We ran r²SCAN on CsBaF3 [Pnma] and found that its computed smallest direct gap is 6.55 eV.
We ran r2SCAN+U on Ca₄Fe₁₄O₂₅ [P321] and found that its computed smallest direct gap is 1.95 eV.
When OsC₂O₂I₂ [Pbca] is calculated with HSE, the computed smallest direct gap is 3.12 eV and the computed E_gap with SO coupling is 2.98 eV.
When La₂AlP₃ [Pnma] is calculated with HSE, the computed smallest direct gap is 0.22 eV, the computed E_gap with SO coupling is 0.22 eV, the mass density is 4.71 g/cm³ and the decomposition energy ΔEd (compound minus competing phases) is 47 meV atom⁻¹.
We ran HSE on ZnSe [P-3m1] and found that its computed smallest direct gap is 2.82 eV. Experimentally, ZnSe (F-43m) has a band gap of 2.58 eV (298 K).
When Gd₂O₃ [Cmce] is calculated with HSE, the computed smallest direct gap is 5.53 eV. In experiments on Gd2O3 (C2/m), the optical gap is 5.1 eV (roughly, at an unstated temperature, by electron energy-loss spectroscopy, on a thinned polycrystal).
When Sr2MgTeO6 [R-3] is calculated with HSE, the computed smallest direct gap is 4.64 eV and the computed E_gap with SO coupling is 4.61 eV.
We ran HSE on Te₄S₅ [C2] and found that its computed smallest direct gap is 1.91 eV.
We ran HSE on Ca₁₀As₂S₇ [C2/m] and found that its computed smallest direct gap is 0.86 eV and its computed E_gap with SO coupling is 0.79 eV.
We ran HSE on hexagonal perovskite BaNiO₃ and found that its computed smallest direct gap is 3.26 eV and its computed E_gap with SO coupling is 3.23 eV.
When La₂ZnHfO₆ [P2₁/c] is calculated with HSE, the computed smallest direct gap is 5.84 eV, the computed E_gap with SO coupling is 5.82 eV, the mass density is 7.72 g/cm³ and the decomposition energy ΔEd (compound minus competing phases) is 46 meV atom⁻¹.
We ran HSE on RbPaSb₂ [R-3m] and found that its computed smallest direct gap is 1.62 eV and its computed E_gap with SO coupling is 1.14 eV.
We ran HSE on BiZn₂O₂(PO₄) [Pnma] and found that its computed smallest direct gap is 4.68 eV.
We ran HSE on KSbO₂ [C2/c] and found that its computed smallest direct gap is 2.91 eV and its computed E_gap with SO coupling is 2.91 eV.
When MgBeSe₂ [I-42d] is calculated with HSE, the computed smallest direct gap is 3.65 eV.
We ran HSE on La₃Bi₅O₈I₄Br₄ [Cmm2] and found that its computed smallest direct gap is 3.12 eV.
We ran HSE on La₂GaN₃ [C2/c] and found that its computed smallest direct gap is 2.78 eV and its computed E_gap with SO coupling is 2.62 eV.
When In₃W₂Se₇ [P-6] is calculated with HSE, the computed smallest direct gap is 1.76 eV and the computed E_gap with SO coupling is 1.43 eV.
We ran HSE on Ba₃Si₄Te [I4/mcm] and found that its computed smallest direct gap is 1.28 eV.
When BiAl(BO3)2 [R-3c] is calculated with HSE, the computed smallest direct gap is 5.53 eV.
When TaPtGa [F-43m] is calculated with GGA-PBEsol, the computed smallest direct gap is 0.99 eV.
When Zn₂TiON₂ [P6₃mc] is calculated with HSE, the computed smallest direct gap is 3.87 eV, the mass density is 5.16 g/cm³ and the decomposition energy ΔEd (compound minus competing phases) is -1 meV atom⁻¹.
We ran HSE on Na₂CaMn₂GeV₂O₁₂ [I4₁/acd] and found that its computed smallest direct gap is 2.81 eV.
We ran HSE on La4C9 [I-43d] and found that its computed smallest direct gap is 1.24 eV.
We ran HSE on Pr₂VO₄(AsO₄) [I-4m2] (remark: 4f levels left out) and found that its computed smallest direct gap is 5.09 eV and its computed E_gap with SO coupling is 5.09 eV.
When Ag₂GeTeS₂ [Imm2] is calculated with HSE, the computed smallest direct gap is 0.98 eV and the computed E_gap with SO coupling is 0.96 eV.
When LiCdAlP₂ [I2₁2₁2₁] is calculated with HSE, the computed smallest direct gap is 2.10 eV.
When CsAg₂VSe₃S [C2] is calculated with r²SCAN, the computed smallest direct gap is 1.06 eV.
We ran r²SCAN on NaSnGe₄N₇ [P31c] (no spin) and found that its computed smallest direct gap is 1.56 eV.
We ran HSE on Ca₂RuO₄ [Pbca] and found that its computed smallest direct gap is 2.08 eV.
When LiCuZnSiS₄ [I-4] is calculated with HSE, the computed smallest direct gap is 3.58 eV.
When TmMoO₄Br [C2/m] is calculated with HSE (remark: 4f levels left out), the computed smallest direct gap is 2.85 eV.